DFT results

MACE-MPA-0 (machine-learned potential) run on ZrGeO4 (space group #109) finished: bulk modulus K = 179 GPa [experimental value: ZrGeO4 (I41/a): bulk modulus 238 GPa (high-pressure angle-dispersive powder X-ray diffraction)]
LAK run on VMo (space group #221) finished: cell volume per atom = 14.9 Å³/atom
HSE06 run on Rb2NaInI4 (space group #10) finished: calculated band gap Eg = 3.47 eV
PBEsol+D3(BJ) run on MgZnS2 (space group R3m) finished: heat of formation = -1.16 eV/atom
HSE06 run on anti-CdI2-type Ta2C, strained +1.2% in shear between [11-20] and [1-100] (remark: without LO-TO splitting) finished: highest Γ-point phonon frequency = 687 cm⁻¹
PBEsol run on Ca2CuN2 (space group I4/mmm) finished: density of states within about 0.2 eV of the Fermi energy = 0.660 states/eV per atom, Voigt–Reuss–Hill shear modulus = 48.65 GPa, polycrystalline Young's modulus (Hill) = 124.0 GPa, elastic constant C11 = 146.2 GPa, elastic constant C12 = 64.30 GPa, elastic constant C13 = 45.73 GPa
PBEsol run on Mn3Ge (space group #194) finished: density of states within about 0.2 eV of the Fermi energy = 1.282 states/eV per atom, spin polarization around the Fermi energy = 51.60 %, largest atomic spin magnetic moment = 1.468 μ_B [experimental value: ordered moment 2.5 μB (for Mn, roughly, at 100 K, by neutron diffraction, on a powder)]
MS1 run on beta-V2O5 finished: calculated band gap Eg = 1.89 eV [experimental value: V2O5 (Pmmn): band gap 2.1 eV]
HSE06 run on CaAg5Si (space group #123) finished: density of states within about 0.2 eV of the Fermi energy = 0.232 states/eV per atom
PBEsol run on SnGeO4 (space group #47), uniaxial [100] strain of +4.5% finished: calculated direct gap Eg,dir = 0.409 eV
HSE06 run on Ti4N3 (space group #65) finished: density of states within about 0.2 eV of the Fermi energy = 0.396 states/eV per atom, Voigt–Reuss–Hill shear modulus = 118.4 GPa, polycrystalline Young's modulus (Hill) = 307.1 GPa, Poisson's ratio (Voigt–Reuss–Hill average) = 0.296, longitudinal acoustic velocity (polycrystalline average) = 8.827 km s⁻¹, vt (polycrystal) = 4.749 km s⁻¹
r2SCAN run on TaNbMoSi6 (space group #3) finished: density of states within about 0.2 eV of the Fermi energy = 0.284 states/eV per atom